intermetallic Cr₅W₄ (P3̄m1) by OFR2 → DOS within ~0.2 eV of E_F 0.629 states/eV per atom
CHBr₃ (P6₃), at 8 GPa by r²SCAN+D3(BJ) → computed E_g 3.4 eV
intermetallic Sc₃CoAg₂ (Cmmm), biaxially strained by -1.2% in the (001) plane by DFT (r2SCAN) → longest Sc bond length in the first coordination shell 3.703 Å, strain perpendicular to the (001) plane 1.672 %
Ga₃Mg₃Si₂SbO₁₄ (P321) by hybrid DFT (HSE06) → computed direct band gap 5.000 eV, reciprocal of the direction-averaged inverse hole effective mass 3.097 mₑ
Cu₃AsS₄ (Pm) by hybrid DFT (HSE06) → computed E_g 0.0 eV; vs experimental value: Cu3AsS4 (Pmn21): band gap 1.24 eV
tantalum tungsten titanium carbide (TaWTi₂C₄) (C2/m) by DFT (PBEsol) → DOS within ~0.2 eV of E_F 0.339 states/eV per atom, G_Hill 219.7 GPa, VRH-averaged elastic modulus E 534.9 GPa, Poisson's ratio (Voigt–Reuss–Hill average) 0.217, longitudinal sound speed in the polycrystalline material 7.674 km/s, polycrystalline shear wave velocity 4.612 km/s
C₆H₄BrNO (P2₁/c) by rVV10 → computed direct band gap 2.512 eV
In2Al4As5Sb (P3m1), +1% biaxial strain in the (0001) plane, other dimensions held by hybrid DFT (HSE06) → computed direct band gap 1.071 eV, reciprocal of the direction-averaged inverse hole effective mass 0.256 mₑ, strain energy 2.462 meV per atom, average in-plane normal stress (+ tensile, − compressive) 1.532 GPa
fluorite-type SnO₂ by DFT-LDA → cell volume per atom 11 Å3/atom; vs experimental value: SnO2 (P42/mnm): volume 11.97 Å³/atom (diffraction)
SrMgAg5 (I-4m2) by DFT (r2SCAN) → unit-cell edge length a 7.265 Å, lattice constant c 5.485 Å, calculated density 7.472 g/cc, mean NN distance 2.842 Å, min. Mg–1NN distance 2.743 Å, longest Mg bond length in the first coordination shell 2.968 Å
magnesium ruthenium cobalt carbide (MgRuCo₂C) (P4/mmm) by DFT-LDA (remark: doubtful) → lowest zone-center optical phonon frequency (negative if imaginary) 117.0 1/cm
Sb4S3 (R-3m), +2% biaxial strain in the (0001) plane by rev-vdW-DF2 → strain energy 5.422 meV per atom, average in-plane normal stress (+ tensile, − compressive) 1.664 GPa
copper aluminum tin selenide (CuAlSnSe₄) (Imma) by MACE-MPA-0 (machine-learned potential) → incompressibility 58 GPa
AgBaTeF (P4/nmm) by SevenNet-l3i5 (machine-learned potential) → G_Hill 13.67 GPa, VRH-averaged elastic modulus E 36.61 GPa, second-order elastic constant C11 69.33 GPa, second-order elastic constant C12 22.93 GPa, second-order elastic constant C13 29.77 GPa, second-order elastic constant C33 43.43 GPa
AgSbTe₂ (Cmmm) by HSE12 (remark: doubtful: it includes the strain energy of another functional's geometry) → relative energy E_rel (reference: Amm2 structure) -40.75 meV per atom
intermetallic AgInSn (P4mm), at 4 GPa by DFT (PBEsol) → cell volume per atom 21 Å3/atom
magnesium titanium oxide (Mg₆TiO₈) (Fm3̄m), +2% [001] uniaxial strain, lateral dimensions fixed by hybrid DFT (HSE06) → mean NN distance 2.034 Å, min. Mg–1NN distance 2.106 Å, longest Mg bond length in the first coordination shell 2.154 Å
NbWMoCo5 (Amm2) by DFT (PBEsol) → longitudinal sound speed in the polycrystalline material 6.040 km/s, polycrystalline shear wave velocity 3.109 km/s, elastic Debye temperature θ_D 450.8 K
Zr5NbSi4 (P4/m) by mBEEF → DOS within ~0.2 eV of E_F 0.610 states/eV per atom
B19 TiAu (Pmma), at 10 GPa by DFT (PBEsol) → DOS within ~0.2 eV of E_F 0.908 states/eV per atom, average Fermi velocity 3.419 10⁵ m/s, spin polarisation near the Fermi level 4.44 %, largest atomic spin magnetic moment 0.361 μB; vs experimental value: TiAu (orthorhombic Pmma) at ambient pressure: ordered moment 0.15 μB (for Ti, neutron diffraction)
Pb₇SiC₄ (P3m1) by PET-MAD-S 1.6 (machine-learned potential) → G_Hill 11.36 GPa, VRH-averaged elastic modulus E 31.31 GPa, second-order elastic constant C11 71.98 GPa, second-order elastic constant C12 33.97 GPa, second-order elastic constant C13 26.21 GPa, second-order elastic constant C33 67.70 GPa
intermetallic TaHfW₂ (Fm3̄m), keeping the TaNbW₂ lattice by DFT (PBEsol) → DOS within ~0.2 eV of E_F 1.019 states/eV per atom, average Fermi velocity 6.232 10⁵ m/s, G_Hill 84.91 GPa, VRH-averaged elastic modulus E 229.9 GPa, second-order elastic constant C11 368.8 GPa, second-order elastic constant C12 208.7 GPa
indium niobium oxide (InNbO₄) (P2/c), +1% axial strain in the [010] direction by DFT (PBEsol) → photon energy at which the absorption coefficient reaches 10 μm⁻¹ 3.704 eV, reflectance R at λ = 589 nm 18.38 %, refractive index n (λ = 589 nm) 2.501, k at 589 nm 0.000, refractive index n (λ = 193 nm) 1.827, k at 193 nm 1.253
H2Ca2O3 (P-3m1), -1.6% uniaxial strain along [11-20] by r²SCAN+rVV10 → effective mass of electrons 0.52 mₑ
ZnHg₃S₂Te₂ (P3m1) by SevenNet-0 (machine-learned potential) → G_Hill 9.59 GPa, VRH-averaged elastic modulus E 26.64 GPa, second-order elastic constant C11 51.45 GPa, second-order elastic constant C12 33.63 GPa, second-order elastic constant C13 31.17 GPa, second-order elastic constant C33 66.04 GPa
hafnium chromium aluminum carbide (Hf₃CrAl₂C₂) (P3m1) by SevenNet-0 (machine-learned potential) → lowest zone-center optical phonon frequency (negative if imaginary) 47.15 1/cm
PbGa2 (I4/mmm) by DFT (PBEsol) → enthalpy of formation 0.1 eV per atom
Ge₃Si₄ (C2/m), keeping the Pt₃Si₄ lattice by hybrid DFT (HSE06) → computed E_g 0.0 eV
full-Heusler Co₂MnGe, biaxially strained by +1.5% in the (001) plane by DFT (PBEsol) → DOS within ~0.2 eV of E_F 0.325 states/eV per atom, average Fermi velocity 4.981 10⁵ m/s, spin polarisation near the Fermi level 95.72 %, largest atomic spin magnetic moment 3.009 μB, magnetocrystalline anisotropy K per atom (K > 0 for an easy axis) -0.009 meV per atom, K_u -0.131 MJ/m³; vs experimental value: unstrained Co2MnGe (Fm-3m): ordered moment 3.25 μB (for Mn, XMCD)
silver chloride (AgCl) (R3m) by DFT (PBEsol) → cell volume per atom 25 Å3/atom; vs experimental value: AgCl (Fm-3m): volume 21.33 Å³/atom (diffraction)
Mg₂LuYP₂O₂ (P2/m) by MACE-MPA-0+D3(BJ) (machine-learned potential) → lowest zone-center optical phonon frequency (negative if imaginary) 81.45 1/cm
hafnium zirconium oxide (Hf₂Zr₂O) (P4/mmm) by DFT-LDA → second-order elastic constant C33 238.3 GPa, second-order elastic constant C44 88.55 GPa, Poisson's ratio (Voigt–Reuss–Hill average) 0.286, longitudinal sound speed in the polycrystalline material 4.932 km/s, polycrystalline shear wave velocity 2.699 km/s, elastic Debye temperature θ_D 345.6 K